Computed values

| Crystal | Space group | Case | Functional | Remark | Result | experiment |
|---|---|---|---|---|---|---|
| Fe7Ni3 | C2/m, monoclinic | - | r2SCAN meta-GGA | doubtful: it includes the strain energy of another functional's geometry | ΔE_f 0.0 eV per atom | - |
| cubic perovskite KO3U | - | - | TM | - | ΔE_f -3.0 eV per atom | formation enthalpy = -1522.9 kJ/mol (powder, 298.15 K, solution calorimetry) |
| Sc2VAsO8 | Amm2 | +2.25% biaxial strain in the (001) plane, other dimensions held | HSE06 hybrid DFT | - | calculated direct gap E_g,dir 4.967 eV; median energy of optical excitations 9.473 eV; direction-averaged in-plane stress σ_ip (positive for tension) 5.032 GPa | - |
| Cs2SiH6 | Fm-3m | +1% uniaxial strain along [001] | M08-SO | - | calculated direct gap E_g,dir 5.474 eV | - |
| As3PSn4 | Pm-3m, cubic | - | DFT (PBEsol) | - | Hill shear modulus 41.04 GPa; Hill-averaged Young's modulus 104.2 GPa; elastic constant C11 164.2 GPa; elastic constant C12 31.22 GPa; elastic constant C44 29.40 GPa; Poisson's ratio (Hill) 0.270 | - |
| RbKZnSe | F-43m | on the lattice of RbKZnTe | r2SCAN meta-GGA | - | K_0 9 GPa | - |
| FeIr3Zr4 | I4/mmm, tetragonal | - | r2SCAN meta-GGA | - | ΔE_f -0.7 eV per atom | - |
| CaMg2S3 | C2/m | - | HSE06 hybrid DFT | - | total-energy difference E − E(ordered Immm) -9.354 meV per atom | - |
| NNbO2Sr | P4/mmm, tetragonal | - | revPBE0 | - | calculated direct gap E_g,dir 1.774 eV; E − E(Ima2) 91.22 meV per atom | NNbO2Sr (alloy, I4/mcm): band gap = 1.9 eV (optical absorption edge) |
| InSiTe3 | - | freestanding sheet, biaxial strain ε_∥ = -1.5% | DFT (PBEsol) | - | electron effective mass m* 0.30 m_e | - |
| LiO2Sb | P4/nmm, tetragonal | - | MGGAC | - | hole effective mass (harmonic mean over directions) 0.570 m_e; median energy of optical excitations 4.884 eV | - |
| AlZnZr2 | Pmmm, orthorhombic | - | r2SCAN meta-GGA | - | polycrystalline transverse sound velocity 2.656 km s⁻¹; θ_D^el 333.3 K | - |
| O2SrZn | R-3m, rhombohedral | - | vdW-DF2 | - | elastic constant C13 43.55 GPa; elastic constant C33 175.5 GPa; elastic constant C44 6.72 GPa; Poisson's ratio (Hill) 0.374 | - |
| AgTa3 | Cmmm, orthorhombic | under 8 GPa | HSE12s | - | calculated VBM–CBM gap 0.0 eV | - |
| C4Cl3CoO4Si | R3 | +0.75% uniaxial strain along [11-20] | rVV10 | - | atomic volume 19 Å³/atom | - |
| Fe2Ge3Mn | Cmmm, orthorhombic | - | HSE06 hybrid DFT | doubtful | K_0 86 GPa | - |
| stannite Cu2CdSiTe4 | I-42m | - | r2SCAN meta-GGA | - | atomic volume 28 Å³/atom | - |
| InS | I4/mmm | at 1.5 GPa | DFT (PBEsol) | - | D(E) averaged from about 0.2 eV below to about 0.2 eV above E_F 0.063 states/eV per atom | - |
| MgN2Ti | P3m1, trigonal | - | rVV10 | doubtful | electron effective mass m* 1.29 m_e | - |
| A15 PdV3 | - | - | SCAN | doubtful | D(E) averaged from about 0.2 eV below to about 0.2 eV above E_F 1.475 states/eV per atom | - |
| NiP3Si2 | Imm2, orthorhombic | uniaxial strain ∥ [001]: -3% | PET-MAD-S 1.6 (machine-learned potential) | - | atomic volume 17 Å³/atom | - |
| Al2As2In3Sb3 | R3m, rhombohedral | - | HSE06 hybrid DFT | - | calculated VBM–CBM gap 0.3 eV | - |
| Hf6NO | R-3, rhombohedral | under 6 GPa | HSE06 hybrid DFT | - | D(E) averaged from about 0.2 eV below to about 0.2 eV above E_F 0.295 states/eV per atom | - |
| Li2CdSiS4 | I-42m | - | DFT (PBEsol) | - | ρ_calc 2.913 g/cm^3; nearest-neighbor distance averaged over all atoms 2.251 Å; cell parameter a 5.430 Å; mean Li-site bond distance (CN = 4) 2.391 Å | Li2CdSiS4 (orthorhombic, Pmn21): density = 2.88 g/cm³ (X-ray density) |